Formula; Space group; Case; experiment; Method; Result
W3Mg2Cs2O12; P213; -; volume 16.94 Å³/atom (296 K, diffraction); r2SCAN+U; volume 17.1 Å3/atom
beryllium aluminium oxide (BeAl2O4); R-3; temperature: 300; BeAl2O4 (Pnma): thermal conductivity 23 W/(m K) (single crystal, undoped); r2SCAN; "largest eigenvalue of κ_lat (r2SCAN, phonon BTE, T = 300 K) 49.80 W/(m K); mean κ_lat at 300 K with no phonon–isotope scattering (r2SCAN phonon BTE) 36.82 W/(m K); four-phonon scattering fraction for heat-carrying modes at 300 K from the Boltzmann transport equation with r2SCAN 3.6 %; cutoff MFP giving half of the total lattice thermal conductivity at 300 K by the BTE with the r2SCAN meta-GGA 137.1 nm; lattice contribution to the thermal conductivity along a at 300 K (Boltzmann transport, r2SCAN functional) 30.20 W/(m K); b-axis κl at T = 300 K obtained by solving the BTE with the r²SCAN functional 30.20 W/(m K)"